Computed values

GGA-PBEsol predicts that trigonal CaSnSeO₆ (P312, trigonal) (remark: without LO-TO splitting) has an ω_max(Γ) of 660 cm-1. GGA-PBEsol predicts that cubic calcium indate (CaIn₂O₄) (Fd3̄m, cubic) (biaxially strained by -2.4% in the (001) plane) (remark: without LO-TO splitting) has an ω_max(Γ) of 590 cm-1. GGA-PBEsol gives MgZrTiO5 (Cmc21) (at 2 GPa) (remark: without LO-TO splitting) an ω_max(Γ) of 752 cm-1. GGA-PBEsol predicts that rocksalt indium phosphide (remark: without LO-TO splitting) has an ω_max(Γ) of 173 cm-1. Experiment gives InP (zinc blende, F-43m) a highest zone-centre phonon of 302 cm⁻¹ (confocal micro-Raman). GGA-PBEsol predicts that orthorhombic TaPd₅ (Cmmm, orthorhombic) (ε_biax = +2.4% in the (010) plane, all other strains zero) (remark: without LO-TO splitting) has an ω_max(Γ) of 198 cm-1. GGA-PBEsol gives AlPO4 (P21) (+2.4% biaxial strain in the (001) plane) (remark: without LO-TO splitting) an ω_max(Γ) of 1243 cm-1. r2SCAN+D3(BJ) gives Nb3S5Te (Cm) (remark: without LO-TO splitting) an ω_max(Γ) of 381 cm-1. PET-OMat-S (machine-learned potential) gives tetragonal La₃CuN (P4/mmm, tetragonal) (remark: without LO-TO splitting) an ω_max(Γ) of 336 cm-1. PET-OMAD-S (machine-learned potential) predicts that monoclinic Ba₂AgCuS₄ (C2/m, monoclinic) (same cell size and shape as Sr₂AgCuS₄) (remark: without LO-TO splitting) has an ω_max(Γ) of 411 cm-1. DFT-LDA predicts that tetragonal Cs₄TlBr₅ (I4, tetragonal) (remark: without LO-TO splitting) has an ω_max(Γ) of 108 cm-1. MACE-MPA-0+D3(BJ) (machine-learned potential) predicts that rhombohedral In₃GaTe₄ (R3m, rhombohedral) (remark: without LO-TO splitting) has an ω_max(Γ) of 229 cm-1. HSEsol gives tetragonal LaScPt₂Zn (I4̄m2, tetragonal) (biaxially strained by +1.5% in the (001) plane) (remark: without LO-TO splitting) an ω_max(Γ) of 244 cm-1.